- diopside (MgCaSi2O6) (C2/c, No. 15): MACE-MPA-0+D3(BJ) (machine-learned potential) volume 11.1 Å³ per atom [observed: volume 10.97 Å³/atom (diffraction)]